Simulation summary

When orthorhombic Si3GeSn2 (space group Imm2) (-1% biaxial strain in the (001) plane) is calculated with LDA, the calculated energy band gap is 0.0 eV.
We ran r2SCAN on orthorhombic Zn2MgO3 (space group Imm2) (at 15 GPa) and found that its calculated energy band gap is 2.2 eV. Measurements on Zn2MgO3 (alloy, P63mc) find a band gap of 3.99 eV (film, optical transmission).
We ran PBEsol on cubic AgCr2Te4 (space group Fd-3m) and found that its calculated energy band gap is 0.0 eV.
When rhombohedral AsSbSTe2 (space group R3m) is calculated with HSE06@PBE, the calculated energy band gap is 0.4 eV.
When rhombohedral AlY3O6 (space group R3) is calculated with HSEsol, the calculated energy band gap is 6.1 eV.
We ran PBE on orthorhombic NiPtGe (space group Pmn2_1) and found that its calculated energy band gap is 0.0 eV.
We ran PBEsol+D3 on Li6S2HI (space group C2) (-3% biaxial strain in the (001) plane) and found that its calculated energy band gap is 2.8 eV.
We ran PBEsol on monoclinic NbSiC2 (space group Pm) and found that its calculated energy band gap is 0.0 eV.
When paraelectric TaLiO3 is calculated with HSE06, the calculated energy band gap is 4.8 eV. As measured, TaLiO3 (R3c) has a band gap of 4.7 eV.
We ran HSE06@PBE on SnGe3S4 (space group Pm) and found that its calculated energy band gap is 1.5 eV. In experiments on Ge0.75Sn0.25S (Pnma), the band gap is 1.4 eV (nanostructure, diffuse reflectance).
We ran HSE06 on Al2AsSb (space group Pmn21) (-4.5% uniaxial strain along [010]) and found that its calculated energy band gap is 1.5 eV.
We ran GW (G0W0 from PBE) on trigonal SnTiS4 (space group P-3m1) (+2.4% biaxial strain in the (0001) plane) and found that its calculated energy band gap is 1.1 eV.